crystal; space group; system; functional; result; experimental value
Mg1 O5 V4; R3m; -; r2SCAN+U; "maximum local moment m_max 2.14 Bohr magnetons; μ0M 0.00 T; energy of the lowest non-ferromagnetic order relative to the ferromagnetic state -398 meV per magnetic atom"; -
Pb1 Y1; I41/amd; -; DFT (r2SCAN); ΔHf -0.66 eV/atom; -
Bi2 Ge1 O5; Cmc21; -; DFT-PBE; mean atomic volume 15.2 Å³/atom; volume 14.46 Å³/atom (diffraction)
B1 Nb1 Tc1; P-62m; -; DFT (r2SCAN); ΔHf -0.64 eV/atom; -
Bi1 Cd1 Cl1 O2; P4mm; -; rev-vdW-DF2; ΔHf -1.30 eV/atom; -
Ba3 Fe4 La1 O12; R-3; -; DFT (r2SCAN); ΔHf -2.37 eV/atom; -
LaAcNi2O5; P4/mmm; -; r2SCAN linear response, Monte Carlo; Néel point calculated by the linear-response method 351 K; -
Al1 Na1 O4 Ti1; P21/m; without spin polarization; DFT (r2SCAN); "theoretical density 3.32 g/cc; E_coh 5.96 eV/atom"; -